DFT results

Q: What does DFT (PBE) give for FeScGe in P-62m (-0.5% biaxial strain parallel to (10-10))?
A: The volume is 16.0 Å³ per atom.

Q: What does PBE+D3(BJ) give for InGaS2 in P-3m1?
A: The density is 4.333 g/cm³, the mean distance to the nearest neighbour is 2.442 Å, the lattice constant a is 3.724 Å, the lattice constant c is 15.87 Å and the mean distance from the S site to its 3 nearest neighbours is 2.442 Å.

Task: estimate the r2SCAN+rVV10 result for cubic strontium titanium trioxide (+1% strain applied along the [110] axis).
Answer: lowest optical phonon at the zone centre (negative if imaginary) -96.65 cm⁻¹

When SnSrNa2S4 (R3c) is measured, the band gap is 3.12 eV (powder, optical absorption edge).
Q: What does HSE06@PBE give for SnSrNa2S4 in I-42m?
A: The calculated band gap is 3.45 eV.

Task: estimate the DFT (PBE) result for AlFeLa2O6 in P4/mmm (at a pressure of 5 GPa) (remark: doubtful).
Answer: magnetic moment 0.23 μB per atom

Task: estimate the DFT (PBEsol) result for rutile tin(IV) oxide (+1.6% axial strain along [001] at fixed cross-section).
Answer: energy relative to the unstrained cell 3.630 meV/atom and uniaxial stress, positive in tension 6.215 GPa

In experiments on SiSe2 (Ibam), the volume is 28.25 Å³/atom (diffraction).
Q: What does r2SCAN+rVV10 give for orthorhombic silicon(IV) selenide in Ibam?
A: The volume is 27.9 Å³ per atom.

Q: What does PET-OMat-S (machine-learned potential) give for VNbTa2Ge2 in P3m1?
A: The volume is 17.6 Å³ per atom.

Task: estimate the DFT (PBEsol) result for SnMgSTe in P4/mmm (at a pressure of 2 GPa).
Answer: density of states within about 0.2 eV of the Fermi level 0.103 states/eV per atom

Task: estimate the DFT (PBE) result for Cd2SnGeO6 in R3.
Answer: volume 12.9 Å³ per atom

Q: What does DFT (PBEsol) give for InBPAs in Pmm2 (remark: doubtful)?
A: The density of states within about 0.2 eV of the Fermi level is 0.095 states/eV per atom.

Task: estimate the rVV10 result for Mo3WO12 in Pm.
Answer: calculated band gap 1.44 eV

Experiment gives unstrained LiInO2 (tetragonal, I41/amd) a band gap of 4.0 eV (powder, UV-vis diffuse reflectance).
Task: estimate the HSE06@PBE result for alpha-LiFeO2-type lithium indate (+2.4% biaxial strain parallel to (001)).
Answer: calculated band gap 3.39 eV

Task: estimate the PET-OMat-S (machine-learned potential) result for AlBP2 in P3m1.
Answer: volume 16.1 Å³ per atom

Task: estimate the PET-OMAD-S (machine-learned potential) result for SnSi3C4 in P3m1 (-1.5% biaxial strain in the (0001) plane).
Answer: energy relative to the unstrained cell 7.995 meV/atom and mean in-plane stress, positive in tension -7.541 GPa

In the lab, InLi (Fd-3m) shows a volume of 19.53 Å³/atom (diffraction).
Q: What does RPBE give for NaTl-type InLi?
A: The volume is 21.2 Å³ per atom.